Calculated properties

Calculations on AuAgPd2In2 (#156) (biaxially strained by +2% in the (0001) plane) with PBEsol yield a mean density of states in a window of roughly ±0.2 eV centred on E_F of 0.383 states/eV per atom and an average in-plane stress (tensile positive) of 4.887 GPa. Calculations on BaFeO2H (#123) with LDA yield a mean density of states in a window of roughly ±0.2 eV centred on E_F of 0.412 states/eV per atom, a degree of spin polarisation around E_F of -44.50 % and a maximum spin magnetic moment on a single atom of 2.295 μ_B. Calculations on TiCo2Sn (P4/mmm) (+1% biaxial strain in the (001) plane) with PBEsol yield a mean density of states in a window of roughly ±0.2 eV centred on E_F of 0.754 states/eV per atom, a Fermi velocity averaged over the Fermi surface of 1.935 10⁵ m/s, a degree of spin polarisation around E_F of -31.10 %, a maximum spin magnetic moment on a single atom of 0.769 μ_B, an elastic strain energy of 2.604 meV atom⁻¹ and an average in-plane stress (tensile positive) of 2.926 GPa. Experimentally, unstrained TiCo2Sn (Fm-3m) has an ordered moment of 1.03 μB (for Co, Moment per Co). Calculations on Pt2NiCuAl6 (#156) (lattice parameters set to Pt2NiAgAl6 values) with r²SCAN yield a mean density of states in a window of roughly ±0.2 eV centred on E_F of 0.192 states/eV per atom. Calculations on LaFeSi (#129) (biaxially strained by -3% in the (100) plane) with MN15-L yield a mean density of states in a window of roughly ±0.2 eV centred on E_F of 0.868 states/eV per atom. Calculations on HfTiGe (P4/nmm) (on the lattice of HfTiSi) with PBEsol yield a mean density of states in a window of roughly ±0.2 eV centred on E_F of 0.771 states/eV per atom. With PBEsol, we obtain for MoCr2Ge (#40) (biaxially strained by -1% in the (010) plane) a mean density of states in a window of roughly ±0.2 eV centred on E_F of 0.693 states/eV per atom, an elastic strain energy of 3.893 meV atom⁻¹ and an average in-plane stress (tensile positive) of -4.815 GPa. Calculations on MoHf2Se3Te3 (P3m1) (on the lattice of MoW2Se3Te3) with SG4 yield a mean density of states in a window of roughly ±0.2 eV centred on E_F of 0.352 states/eV per atom. Calculations on Co2Al3 (#164) (biaxially strained by +2% in the (11-20) plane) with HSEsol yield a mean density of states in a window of roughly ±0.2 eV centred on E_F of 0.527 states/eV per atom. With LDA, we obtain for IrAlCoCu (#156) a mean density of states in a window of roughly ±0.2 eV centred on E_F of 0.929 states/eV per atom, a Fermi velocity averaged over the Fermi surface of 2.182 10⁵ m/s, a degree of spin polarisation around E_F of 18.70 % and a maximum spin magnetic moment on a single atom of 0.548 μ_B. Calculations on Zr2InN (P63/mmc) (+6.75% shear strain between [0001] and [1-100]) with LDA yield a mean density of states in a window of roughly ±0.2 eV centred on E_F of 0.425 states/eV per atom. With OFR2, we obtain for delafossite PdCoO2 (#166) (uniaxially strained by +2% along [0001]) a mean density of states in a window of roughly ±0.2 eV centred on E_F of 0.170 states/eV per atom and a Fermi velocity averaged over the Fermi surface of 5.064 10⁵ m/s. With N12, we obtain for Ti2MnPd2CoAl2 (P-4m2) a mean density of states in a window of roughly ±0.2 eV centred on E_F of 0.638 states/eV per atom and a degree of spin polarisation around E_F of -10.32 %. Calculations on L12 YPd3 (#221) with LDA+SOC yield a mean density of states in a window of roughly ±0.2 eV centred on E_F of 0.552 states/eV per atom and a Fermi velocity averaged over the Fermi surface of 4.128 10⁵ m/s. With TM, we obtain for Ba2TaO4 (#139) a mean density of states in a window of roughly ±0.2 eV centred on E_F of 0.299 states/eV per atom. Calculations on BaMgIn3 (#119) (under 3 GPa) with r2SCAN+D4 yield a mean density of states in a window of roughly ±0.2 eV centred on E_F of 0.292 states/eV per atom.